DFT results

NiCu4Ag4 [I4/mmm] by HSE06 -> density of states within about 0.2 eV of the Fermi level 0.240 states/eV per atom
Cr-Co compound CrCo3 [No. 47] by TM (remark: doubtful) -> formation energy 0.11 eV/atom
Mg-Pd-Ag compound MgPd2Ag [No. 225] by MACE-MPA-0 (machine-learned potential) (remark: without LO-TO splitting) -> highest zone-center phonon 213 cm-1
Cu2BaGeS4 [No. 23] by r2SCAN -> lowest optical phonon at the zone centre (negative if imaginary) 34.96 cm⁻¹
TiAlSe3 [Pnma] by r2SCAN (remark: doubtful: the run may have ended in a false, metastable or unconverged electronic or spin state) -> density of states within about 0.4 eV of the Fermi level 0.399 states/eV per atom
Au2RbPSe4 [No. 23] by MVS -> electron effective mass 0.78 m_e
MgGeSbAs [C2], C2 order with 67% unlike pairs by PBEsol -> volume 27.7 Å³/atom
HgPbSTe [No. 119] by SevenNet-l3i5 (machine-learned potential) -> lowest optical phonon at the zone centre (negative if imaginary) -102.1 cm⁻¹
AgYIn2I6 (silver yttrium indium iodide) [No. 146] by LAK -> computed smallest direct gap 2.203 eV
Ni3CuInBi [P-6m2] by r2SCAN -> density of states within about 0.2 eV of the Fermi level 0.473 states/eV per atom
CsCrS2 (cesium chromium sulfide) [No. 71] by PET-OMat-S (machine-learned potential) (remark: doubtful: it relaxed to a cell whose proportions differ from the given one's by over 8%) -> formation energy -0.96 eV/atom
LaBaO6I [No. 149] by SevenNet-0 (machine-learned potential) -> formation energy -1.95 eV/atom
CO2-III [Cmce] by PET-OMAD-S+D3(BJ) (machine-learned potential) -> volume 14.9 Å³/atom [observed: CO2 (Pa-3): volume = 14.82 Å³/atom (150 K, diffraction)]
C4Cl3CoO4Si [No. 146], at 4.5 gigapascals by HSE06+D3 -> computed band gap 5.25 eV
Fe-Ru-Ga compound FeRu2Ga [No. 225], at 6 gigapascals by r2SCAN -> bulk modulus 267 GPa
CsNaMnH6 (cesium sodium manganese hydride) [No. 216] by N12-SX -> largest spin moment on one atom 2.921 μB
SeBr3 [Cm], at 2 GPa by sX-LDA -> computed smallest direct gap 2.015 eV
CH3Br [No. 14] by HSE06+D3(BJ) (remark: doubtful) -> hole mass (harmonic mean over directions) 2.980 m_e
Mn4Pd8MgInBi2 [C2/m] by r2SCAN -> volume 16.8 Å³/atom
Pt-Zn compound PtZn [No. 59] by SevenNet-l3i5 (machine-learned potential) -> shear modulus (Hill average) 29.72 GPa, Young's modulus (Hill average) 83.11 GPa, Poisson's ratio (Hill average) 0.398, longitudinal speed of sound in a polycrystal 3.501 km/s, transverse speed of sound in a polycrystal 1.439 km/s, elastic Debye temperature 196.3 K
WTi3O8 (tungsten titanium oxide) [No. 71] by OFR2 -> magnetic moment 0.15 μB/atom
Ti2Ni4AlGa [P4/mmm] by HSE06 (remark: doubtful: it relaxed to a cell whose proportions differ from the given one's by over 8%) -> formation energy -0.45 eV/atom
Ta-Re-Mo compound Ta2Re4Mo [No. 12] by r2SCAN -> elastic Debye temperature 382.2 K
BeCuGaSe3 (beryllium copper gallium selenide) [No. 9], (001) in-plane biaxial strain of -1% by GLLB-SC (remark: doubtful) -> hole mass (harmonic mean over directions) 0.374 m_e
CaCrCoC2 [I-4m2], spins 120° spiral by LDA (remark: doubtful: the run may have ended in a false, metastable or unconverged electronic or spin state) -> largest spin moment on one atom 0.004 μB
TiO2 (titanium oxide) [No. 227] by DD-RSH-CAM -> computed band gap 7.56 eV [observed: TiO2 (phase not stated): band gap = 3.2 eV (pure)]
Zr4TaN4 [I4/m] by PET-OMat-S (machine-learned potential) (remark: without LO-TO splitting) -> highest zone-center phonon 553 cm-1
CH3F2NOS [No. 2], at 0.5 gigapascals by DD-r²SCANH -> computed smallest direct gap 9.706 eV
AgBaNaGeS4 [No. 82] by HSE06 -> volume 24.5 Å³/atom
Au2HgSiSSe3 [Cm] by LDA -> computed smallest direct gap 0.392 eV
NaCl-type HgO, at 16 gigapascals by MS2 -> volume 13.1 Å³/atom [observed: HgO (Imm2) at ambient pressure: volume = 16.13 Å³/atom (diffraction)]
Rh-Co compound Rh3Co [No. 221], +1.5% [110] uniaxial strain by PBEsol -> density of states within about 0.2 eV of the Fermi level 1.518 states/eV per atom, mean Fermi velocity 3.338 10⁵ m/s, spin polarisation near the Fermi level 0.19 %, largest spin moment on one atom 1.805 μB, magnetocrystalline anisotropy (positive for an easy axis) -0.002 meV/atom, magnetocrystalline anisotropy per volume (positive for an easy axis) -0.025 MJ/m³